Computed values

Q: What does PET-OMat-S (machine-learned potential) give for Ga2SrLi2 (I4/mmm, #139) (+3% biaxial strain in (001), no Poisson relaxation)?
A: The strain energy is 8.095 meV per atom and the mean in-plane stress σ_∥ (positive = tensile) is 1.785 GPa.

Task: estimate the GLLB-SC result for defect chalcopyrite HgGa2Se4 (I-4) (-2% biaxial strain in the (110) plane).
Answer: electron band mass 0.14 mₑ

Q: What does EAM (force field) give for CsCl-type AlFe (+1% axial strain in the [001] direction) (remark: without LO-TO splitting)?
A: The top zone-centre optical mode is 266 cm-1.

Q: What does DFT-PBEsol give for ZrSi5C4Ge2 (P3m1, #156)?
A: The DOS near E_F (about ±0.4 eV) is 0.269 states/eV per atom.

Task: estimate the DFT-HSE06 result for ScGe2SbTe5 (P3m1, #156) (at a pressure of 6 GPa) (remark: doubtful: the step to a band edge, which was taken from another method's bands, may not hold here).
Answer: calculated smallest valence-to-conduction band gap at the same k-point 0.247 eV

Task: estimate the DFT-r2SCAN result for AuCu3-type Sn3La (+1.5% axial strain in the [001] direction) (remark: doubtful).
Answer: DOS near E_F (about ±0.2 eV) 0.568 states/eV per atom and average v_F 6.456 10⁵ m/s

Task: estimate the SevenNet-0 (machine-learned potential) result for ordered ScIn0.5Al0.5O3 (R3, #146) (-2% equibiaxial strain in (0001)).
Answer: strain energy 10.20 meV per atom and mean in-plane stress σ_∥ (positive = tensile) -7.265 GPa

Q: What does SevenNet-l3i5 (machine-learned potential) give for ordered BaZr0.5Ti0.5O3 (Amm2, #38)?
A: The ΔH_f is -3.1 eV per atom.

Q: What does DFT-PBE give for LiNaSiH6 (F-43m, #216) (uniaxial [111] strain of +1%, laterally clamped)?
A: The average distance from each atom to its closest neighbor is 1.742 angstrom, the minimum first-shell distance around Li is 1.929 angstrom and the d_max from Li to its first coordination shell is 1.938 angstrom.

Task: estimate the DFT-PBEsol result for Zn3Ba2As2O2 (I4/mmm, #139) (+3% equibiaxial strain in (100)).
Answer: c 20.11 angstrom, crystallographic density D_x 6.196 g cm⁻³, average distance from each atom to its closest neighbor 2.417 angstrom, minimum first-shell distance around O 2.035 angstrom, d_max from O to its first coordination shell 2.137 angstrom and ε_zz (z normal to the (100) plane) -1.918 %
Experimentally, unstrained Zn3Ba2As2O2 (I4/mmm) has c = 19.713 Å.

Task: estimate the r²SCAN+rVV10 result for pseudobrookite Ti2MgO5 (remark: doubtful: it includes the strain energy of another functional's geometry).
Answer: ΔH_f -3.4 eV per atom
When it is measured, the formation enthalpy is -2508.1 kJ/mol (298 K).

Task: estimate the LDA (VWN) result for Ga2Te3 (R-3m).
Answer: DOS near E_F (about ±0.2 eV) 0.366 states/eV per atom

Q: What does TPSS give for a two-dimensional (2D) nanosheet of Sb2Se3?
A: The CBM depth below vacuum is 4.9 eV.

Q: What does DFT (LDA) give for ordered GaTe0.5Se0.5 (P3m1, #156) (remark: doubtful: it includes the strain energy of another functional's geometry)?
A: The ΔH_f is -0.4 eV per atom.

Task: estimate the DFT-HSE06 result for a sheet of SnS (+3.2% uniaxial strain along a shortest lattice vector) (remark: doubtful: the k-points may have missed a band edge, or a crossing of bands).
Answer: valence band maximum below the vacuum level 4.7 eV

Task: estimate the RPBE result for ordered Hf0.5Zr0.5O2 (P-4m2, #115) (at a pressure of 8 GPa).
Answer: calculated energy gap 4.3 eV

Task: estimate the MACE-MPA-0 (machine-learned potential) result for InAg3Eu4As4 (P-6m2, #187) (remark: without LO-TO splitting).
Answer: top zone-centre optical mode 202 cm-1

Q: What does MACE-MPA-0 (machine-learned potential) give for Co3La2 (Cmce, #64) (-1% equibiaxial strain in (001))?
A: The strain energy is 0.777 meV per atom and the mean in-plane stress σ_∥ (positive = tensile) is -0.639 GPa.

Task: estimate the DFT-PBE result for B2 AuZn (Pm-3m) (+2% biaxial strain in the (001) plane).
Answer: calculated energy gap 0.0 eV
In the lab, unstrained AuZn (CsCl type, Pm-3m) shows a band gap of 0 eV (a metal, no gap).

Task: estimate the DFT-PBE result for a sheet of MoSnSe4.
Answer: DOS near E_F (about ±0.2 eV) 0.557 states/eV per atom

Q: What does PBE+U give for TiMnLiF6 (P321, #150)?
A: The lattice parameter a is 8.848 angstrom and the c is 4.789 angstrom.
In the lab, it shows a = 8.753 Å.

Task: estimate the DFT-r2SCAN result for VN (Fm-3m).
Answer: B_0 338 GPa
In the lab, VN (B1, Fm-3m) shows a bulk modulus of 268 GPa (film on MgO substrate).

Q: What does DFT (LDA) give for alpha-quartz BeF2 (+1.5% equibiaxial strain in (0001))?
A: The calculated energy gap is 8.1 eV.

Task: estimate the DFT-PBEsol result for a two-dimensional (2D) nanosheet of MnSb2F12 (+1.5% in-plane uniaxial strain perpendicular to the shortest lattice vector, other dimensions fixed).
Answer: calculated energy gap 1.7 eV

Q: What does PBEsol+D3(BJ) give for ZnSnO3 (R32) (+1.2% biaxial strain in the (0001) plane)?
A: The calculated energy gap is 0.7 eV.
Experimentally, unstrained ZnSnO3 (R-3) has a band gap of 3.7 eV (powder, optical absorption).

Task: estimate the PET-OMat-S (machine-learned potential) result for W3V (Cmmm, #65).
Answer: atomic volume 16 Å^3/atom

Task: estimate the DFT-PBE result for a two-dimensional (2D) nanosheet of V2SnS6 (using the SnPt2S6 cell parameters).
Answer: highest spin magnetic moment among all atomic sites 1.014 Bohr magnetons

Q: What does DFT-PBEsol give for ScCu2GaO4 (P-3m1)?
A: The low-frequency dielectric constant is 12.

Q: What does HSE03 give for NiMnC2O6 (R-3, #148)?
A: The highest spin magnetic moment among all atomic sites is 4.260 Bohr magnetons.

Task: estimate the DFT (LDA) result for bcc Fe (+2.4% axial strain in the [001] direction).
Answer: DOS near E_F (about ±0.2 eV) 0.983 states/eV per atom, average v_F 4.046 10⁵ m/s, spin polarization around the Fermi energy 44.16 % and highest spin magnetic moment among all atomic sites 2.129 Bohr magnetons
In experiments on unstrained Fe (bcc, Im-3m), the ordered moment is 2.22 μB (for Fe, polarised neutron diffraction).

Q: What does DFT-PBEsol give for Ir3Cu5 (Cmm2)?
A: The crystallographic density D_x is 14.67 g cm⁻³, the average distance from each atom to its closest neighbor is 2.552 angstrom, the lattice parameter a is 5.223 angstrom, the unit-cell parameter b is 7.515 angstrom, the c is 5.158 angstrom and the average distance from the Cu site to its 12 nearest neighbors is 2.615 angstrom.

Q: What does DFT (LDA) give for Zn2MgSe3 (Imm2, #44)?
A: The lowest optical phonon frequency at Γ (imaginary shown as negative) is 66.50 cm-1, the one-third of the trace of the high-frequency dielectric tensor is 6.405 and the polarization-averaged long-wavelength refractive index is 2.531.